Calculated properties

- Cu6SiO8 (F-43m, #216): DFT (PBEsol) (remark: without LO-TO splitting) highest optical phonon frequency at Γ 820 cm-1
- GaCu3 (Pm-3m, #221): DFT (PBEsol) (remark: without LO-TO splitting) highest optical phonon frequency at Γ 235 cm-1
- Mo2STe3 (P-3m1), -1% biaxial strain in the (0001) plane: r²SCAN+rVV10 (remark: without LO-TO splitting) highest optical phonon frequency at Γ 404 cm-1
- Ag5Ge (C2/m, #12): DFT (r2SCAN) (remark: without LO-TO splitting) highest optical phonon frequency at Γ 156 cm-1
- V2Sn (I4/mmm), -2% biaxial strain in the (100) plane: hybrid DFT (HSE06) (remark: without LO-TO splitting) highest optical phonon frequency at Γ 294 cm-1
- Y8Si5C (I-4, #82), +2.4% biaxial strain parallel to (001), zero out-of-plane strain: PET-OMat-S (machine-learned potential) (remark: without LO-TO splitting) highest optical phonon frequency at Γ 341 cm-1
- ordered Hf0.5Zr0.5TaGe (I4mm, #107): PET-OMAD-S (machine-learned potential) (remark: without LO-TO splitting) highest optical phonon frequency at Γ 236 cm-1
- CuLuOS (P4/nmm, #129), P = 5 GPa: DFT (PBEsol) (remark: without LO-TO splitting) highest optical phonon frequency at Γ 592 cm-1
- V3S2 (I4/mmm, #139): optB88-vdW (remark: without LO-TO splitting) highest optical phonon frequency at Γ 389 cm-1
- MoMnTa8 (P-1, #2), P = 5 GPa: MACE-MPA-0 (machine-learned potential) (remark: without LO-TO splitting) highest optical phonon frequency at Γ 239 cm-1
- delafossite CuLaO2 (R-3m, #166), biaxial ε_∥ = -1.2%, (0001) plane: PBEsol+U (remark: without LO-TO splitting) highest optical phonon frequency at Γ 638 cm-1; vs experimental value: unstrained CuLaO2 (3-layer polytype, R-3m): highest zone-centre phonon 652 cm⁻¹ (powder, Raman)
- copper indium selenide (CuInSe2) (Pm, #6), P = 0.5 GPa: r²SCAN+D3(BJ) (remark: without LO-TO splitting) highest optical phonon frequency at Γ 226 cm-1; vs experimental value: CuInSe2 (I-42d) at ambient pressure: highest zone-centre phonon 212 cm⁻¹ (unpolarised far-infrared reflectivity)
- Al5CoY (P4/mmm, #123), +2% uniaxial deformation along [100]: hybrid DFT (HSE06) (remark: without LO-TO splitting) highest optical phonon frequency at Γ 399 cm-1
- InFe2Nb (Fm-3m, #225): hybrid DFT (HSE06) (remark: without LO-TO splitting) highest optical phonon frequency at Γ 280 cm-1
- BeZn3Se2Te2 (Pmm2): hybrid DFT (HSE06) (remark: without LO-TO splitting) highest optical phonon frequency at Γ 483 cm-1
- ZnPt6Mo (P4/mmm, #123): hybrid DFT (HSE06) (remark: without LO-TO splitting) highest optical phonon frequency at Γ 212 cm-1